{"formula": "Cu2Hg2SnO5", "sg": "P1", "xc": "r2SCAN+rVV10", "formation enthalpy [eV/atom]": -0.9}
{"formula": "Co2FeAl", "sg": "P4/mmm", "case": "(001) surface", "xc": "DFT (r2SCAN)", "surface energy γ [J/m²]": 2.6}
{"formula": "LiCAF (LiCAF)", "xc": "hybrid DFT (HSE06)", "calculated band gap E_g [eV]": 10.3, "observed": "band gap 12.65 eV (single crystal, synchrotron VUV reflection and luminescence excitation spectra)"}
{"formula": "Cd2PF", "sg": "I41/amd", "case": "(100) surface", "xc": "r2SCAN+rVV10", "surface energy γ [J/m²]": 0.6}
{"formula": "pyrolusite (manganese dioxide)", "case": "(210) face", "xc": "r2SCAN+U", "remark": "may be polar", "surface energy γ [J/m²]": 1.5}
{"formula": "AsF5", "sg": "P63/mmc", "xc": "r2SCAN+rVV10", "incompressibility [GPa]": 16}
{"formula": "Na2Mn3O4", "sg": "P-3m1", "xc": "r2SCAN+U", "calculated direct gap E_g^dir [eV]": 1.25}
{"formula": "Nb4V12BeSiB8(112) slab", "sg": "P4/mcc", "xc": "DFT (r2SCAN)", "surface energy γ [J/m²]": 3.3}
{"formula": "Cu4Si3", "sg": "R-3m", "xc": "PET-MAD, harmonic, on a structure that the potential relaxed and DFT didn't", "lowest Γ-point optical phonon frequency from a machine-learned potential (negative if imaginary) [cm^-1]": 7, "maximum phonon frequency at Γ from a machine-learned interatomic potential (no NAC) [cm^-1]": 503, "phonon ω_min over cell-doubling q (ML potential, < 0 if imaginary) [cm^-1]": -56, "imaginary soft-mode frequency from an ML potential (most negative value, 0 if none) [cm^-1]": -56, "highest phonon wavenumber calculated with a machine-learning force field [cm^-1]": 503}
{"formula": "Mg2(CH2O2N)(BO3)", "sg": "C2", "xc": "hybrid DFT (HSE06)", "calculated band gap E_g [eV]": 6.2}
{"formula": "NiCr2ZrO6", "sg": "P21/c", "xc": "r2SCAN+U", "crystal density [g/cc]": 5.80}
{"formula": "KNaTiF6", "sg": "Pna21", "xc": "DFT (r2SCAN)", "formation enthalpy [eV/atom]": -3.5}
{"formula": "B1 calcium telluride", "xc": "hybrid DFT (HSE06)", "calculated direct gap E_g^dir [eV]": 3.51}
{"formula": "LiFe3PdGa3Al2", "sg": "P4/nmm", "xc": "DFT-PBEsol", "incompressibility [GPa]": 144}
{"formula": "MnFe", "sg": "P4/nmm", "xc": "DFT (r2SCAN)", "incompressibility [GPa]": 89}
{"formula": "MnTi2O6", "sg": "I41md", "xc": "r2SCAN+U", "remark": "not an altermagnet", "transport spin polarization for the optimal current direction [%]": 0.00, "largest altermagnetic splitting between spin-up and spin-down bands [eV]": 0.00, "average AM spin splitting [eV]": 0.000}
{"formula": "MgV2S3", "sg": "P63/mmc", "xc": "DFT (r2SCAN)", "net magnetic moment μ [Bohr magnetons per atom]": 0.0}
{"formula": "Mn2Rh2S5", "sg": "C2/c", "xc": "r2SCAN+rVV10", "average volume per atom [A^3/atom]": 16}
{"formula": "Mn7SF12", "sg": "P1", "xc": "r2SCAN+U+rVV10, by a search for non-collinear orders", "total magnetization from a noncollinear calculation [μB per formula unit]": 5.00}
{"formula": "NaPbSmO4(110) slab", "sg": "P4122", "xc": "DFT (r2SCAN)", "surface energy γ [J/m²]": 0.8}
{"formula": "Na4Cu2Co2O5", "sg": "P42/mnm", "xc": "r2SCAN+U", "crystal density [g/cc]": 3.97, "formation energy with respect to competing phases [meV/atom]": 222}
{"formula": "ScGaO", "sg": "Pc", "xc": "DFT (r2SCAN)", "formation enthalpy [eV/atom]": -2.3}
{"formula": "NaCuMnGeO4", "sg": "I-4", "xc": "r2SCAN+U", "G [GPa]": 24, "E [GPa]": 66}
{"formula": "Sr3ScInSb4", "sg": "P212121", "xc": "DFT (r2SCAN)", "crystal density [g/cc]": 4.88, "formation energy with respect to competing phases [meV/atom]": 60, "cohesive energy (E_coh) [eV/atom]": 3.47}